Calculated properties

ordered Zr0.5Hf0.5Ru (space group P4/mmm)
functional: r²SCAN
electronic DOS in a window of about ±0.2 eV centered on the Fermi energy: 0.201 states/eV per atom
mean Fermi speed: 5.878 10⁵ m/s
intraband plasma frequency ω_p (isotropic average): 4.258 eV
basal-plane Drude plasma energy ħω_p: 4.273 eV
c-axis Drude plasma frequency: 4.227 eV
direction-averaged ρλ: 21.21 10⁻¹⁶ Ω m²

cubic perovskite potassium tantalate, +0.75% biaxial strain in the (110) plane
functional: HSE
computed smallest direct gap: 4.079 eV
observed: unstrained KTaO3 (Pm-3m): smallest direct gap 4.35 eV (single crystal, spectroscopic ellipsometry)

SnHfSi2O8 (space group C2/m)
functional: r²SCAN
mass density: 6.663 g/cm3
average nearest-neighbor distance: 1.837 Å
lattice parameter a: 9.033 Å
unit cell dimension b: 5.882 Å
length of lattice vector c: 4.516 Å
lattice angle β of the conventional cell: 91.34 deg

Tl2SBr5Cl (space group I4mm)
functional: HSE
mass density: 5.235 g/cm3
average nearest-neighbor distance: 2.693 Å
lattice parameter a: 7.351 Å
length of lattice vector c: 10.28 Å
nearest-neighbor distance averaged over Cl atoms: 2.305 Å
nearest-neighbor distance averaged over Br atoms: 2.476 Å

ordered PtS0.5Se1.25Te0.25 (space group P3m1), +1.5% biaxial strain in the (0001) plane, other dimensions held
functional: DFT-LDA
electronic DOS in a window of about ±0.4 eV centered on the Fermi energy: 0.294 states/eV per atom

CsBa2TlI6 (space group R3)
functional: r²SCAN+D4
directionally averaged hole effective mass (harmonic mean): 2.766 m_e

ZrPd3B (space group Pm-3m)
functional: rSCAN
electronic DOS in a window of about ±0.2 eV centered on the Fermi energy: 0.890 states/eV per atom

ordered Ga0.25Al0.75P0.75As0.25 (space group Pm)
functional: rMS-RPBEl
atomic volume: 21.5 Å3/atom

ordered Sc2As0.5Sb0.5Bi (space group P2/m)
functional: DFT-LDA
atomic volume: 23.3 Å3/atom

NbIr3 (space group Pm-3m), +1.5% biaxial strain in the (001) plane
functional: SevenNet-l3i5 (machine-learned potential)
atomic volume: 15.4 Å3/atom
observed: unstrained NbIr3 (Pm-3m): volume 14.72 Å³/atom (diffraction)

K2Mg2SbBi (space group P4mm)
functional: r²SCAN
atomic volume: 32.7 Å3/atom

ordered BiSI0.75Cl0.25 (space group Cm)
functional: r²SCAN+D3(BJ)
heat of formation: -0.66 eV atom⁻¹

ordered Cd0.25Zn0.75Se (space group P-4m2)
functional: rSCAN
computed band gap: 1.46 eV
observed: Cd0.25Zn0.75Se (alloy, F-43m): band gap 2.46 eV (film, 15 K, photoluminescence)

ordered CdPbSe0.5Te1.5 (space group R3m)
functional: PET-OMAD-S (machine-learned potential)
remark: without LO-TO splitting
highest optical phonon frequency at Γ: 168 cm^-1

zirconium digermanide (space group Fddd), on the lattice of TaGe2
functional: GGA-PBEsol
remark: without LO-TO splitting
highest optical phonon frequency at Γ: 321 cm^-1

Mn7S3Te4 (space group Imm2), on the lattice of Zn7S3Te4
functional: r²SCAN
magnetic moment per atom: 2.49 μB per atom

Ti5Cu3 (space group P4/mmm)
functional: r²SCAN
phonon-limited basal-plane resistivity at 300 K: 38.58 μΩ cm
ρ_c (phonon-limited, 300 K): 49.09 μΩ cm
electron-phonon coupling constant λ: 0.530
mean free path of electrons at 300 K: 4.752 nm

Sc2Se2Te (space group Immm)
functional: r²SCAN
m_e*: 0.60 m_e

MgC2 (space group P42/mnm)
functional: r²SCAN
atomic volume: 12.7 Å3/atom

HfRhPt (space group P6_3/mmc)
functional: GGA-PBEsol
K_0: 226 GPa

ordered In0.75Al0.25Sb0.5As0.5 (space group R3m)
functional: HSE
atomic volume: 30.2 Å3/atom

Mg2AuN (space group R3m)
functional: PET-MAD-S 1.6 (machine-learned potential)
heat of formation: -0.71 eV atom⁻¹

Rb2KInBr4 (space group P2/m), +2% uniaxial strain along [001], other dimensions held
functional: GGA-PBEsol
softest optical mode frequency at q = 0 (negative if unstable): 29.48 cm^-1
direction-averaged optical dielectric constant: 3.154
polarization-averaged long-wavelength refractive index: 1.776

Co2SbAsS2 (space group P2_1), +3% uniaxial strain along [001]
functional: r²SCAN+rVV10
atomic volume: 15.7 Å3/atom

Ge2Si (space group Imm2), -3% uniaxial strain along [001]
functional: TM
remark: doubtful: the cell isn't fully relaxed
computed band gap: 0.05 eV

ordered Na0.5Li0.5SnI3 (space group R3)
functional: DFT-LDA
remark: doubtful: it includes the strain energy of another functional's geometry
heat of formation: -1.09 eV atom⁻¹

EuLa2Ga3 (space group P4/mmm)
functional: r²SCAN
K_0: 49 GPa

SnSTe (space group P2_1/c)
functional: rVV10
computed band gap: 0.35 eV

Zr3NbC4 (space group Cmmm)
functional: r²SCAN
mass density: 6.857 g/cm3
average nearest-neighbor distance: 2.303 Å
lattice parameter a: 6.579 Å
unit cell dimension b: 9.291 Å
length of lattice vector c: 3.285 Å
⟨d_NN⟩ (Nb site, 6-fold coordination): 2.284 Å

RuSi2 (space group P4/mmm)
functional: MS2
electronic DOS in a window of about ±0.2 eV centered on the Fermi energy: 0.278 states/eV per atom
mean Fermi speed: 4.182 10⁵ m/s

CaPtGeSi2 (space group I4mm)
functional: GGA-PBEsol
remark: without LO-TO splitting
highest optical phonon frequency at Γ: 350 cm^-1

Zr6Si2P (space group P-62m), on the lattice of Zr6Al2P
functional: HSE
computed band gap: 0.00 eV